Q: What does PBEsol give for LiH (Fm-3m)?
A: The cell volume per atom is 7.9 Å³/atom.
As measured, it has a volume of 8.45 Å³/atom (diffraction).

Q: What does PBE give for SrN2 (No. 139)?
A: The cell volume per atom is 15.6 Å³/atom.

Q: What does PBEsol give for Al3In2As4Sb (No. 160) (+0.8% [11-20] uniaxial strain)?
A: The cell volume per atom is 26.3 Å³/atom.

Task: estimate the PBE+U result for BiCr3Na2O8 (No. 166).
Answer: cell volume per atom 12.7 Å³/atom

Q: What does PBE give for NiPtGeSi (No. 6) (+3% equibiaxial strain in (100))?
A: The cell volume per atom is 15.1 Å³/atom.

Task: estimate the r2SCAN result for SnNiAu2 (No. 225).
Answer: cell volume per atom 16.9 Å³/atom

Q: What does PET-OMat-S (machine-learned potential) give for GeSi5 (No. 156)?
A: The cell volume per atom is 20.9 Å³/atom.

Q: What does PBEsol give for La2O3 (P6/mmm)?
A: The cell volume per atom is 22.3 Å³/atom.
Experiment gives La2O3 (Ia-3) a volume of 18.62 Å³/atom (diffraction).

Task: estimate the CHGNet 0.3.0 (machine-learned potential) result for PtNiSi2 (Pmn21) (-1.5% uniaxial strain along [010]).
Answer: cell volume per atom 13.8 Å³/atom

Q: What does revPBE give for CsCl-type AlCo?
A: The cell volume per atom is 11.9 Å³/atom.

Task: estimate the r2SCAN result for TiNb4CN4 (No. 160).
Answer: cell volume per atom 10.6 Å³/atom

Task: estimate the PBEsol result for wurtzite Si0.5Ge0.5 (-1.2% equibiaxial strain in (11-20)).
Answer: cell volume per atom 21.0 Å³/atom

Q: What does PBEsol give for otavite (CdCO3)?
A: The cell volume per atom is 11.5 Å³/atom.
When it is measured, the volume is 11.39 Å³/atom (diffraction).

Task: estimate the PET-MAD-S 1.6 (machine-learned potential) result for AlGa3In2P6 (No. 156).
Answer: cell volume per atom 22.1 Å³/atom

Q: What does r2SCAN give for rock-salt PbTe (Fm-3m) (-1.2% uniaxial strain along [001])?
A: The cell volume per atom is 34.3 Å³/atom.
When unstrained PbTe (Fm-3m) is measured, the volume is 33.73 Å³/atom (diffraction).

Q: What does PBEsol give for BaSi2 (No. 191)?
A: The cell volume per atom is 24.1 Å³/atom.
In the lab, it shows a volume of 26.87 Å³/atom (diffraction).

Task: estimate the PBEsol result for ordered In0.5Ga0.5Sb (No. 156) (-1% equibiaxial strain in (0001)).
Answer: cell volume per atom 31.1 Å³/atom

Task: estimate the PBEsol result for Ni2GeSi (P21/m) (-0.8% biaxial strain in the (100) plane).
Answer: cell volume per atom 12.4 Å³/atom

Task: estimate the PBEsol result for Ag2GeO2 (No. 15).
Answer: cell volume per atom 15.0 Å³/atom

Q: What does PBEsol give for Ag (No. 229)?
A: The cell volume per atom is 16.7 Å³/atom.
In the lab, Ag (Fm-3m) shows a volume of 17.06 Å³/atom (diffraction).

Q: What does r2SCAN give for Cs2NaScF6 (Fm-3m)?
A: The cell volume per atom is 17.1 Å³/atom.

Q: What does PBEsol give for VMnP2 (No. 31) (-2% [100] uniaxial strain)?
A: The cell volume per atom is 11.9 Å³/atom.

Task: estimate the PBEsol result for AlAgCs2H6 (No. 225).
Answer: cell volume per atom 14.0 Å³/atom

Task: estimate the SevenNet-0 (machine-learned potential) result for Ga3Al2Sb5 (R3m).
Answer: cell volume per atom 30.2 Å³/atom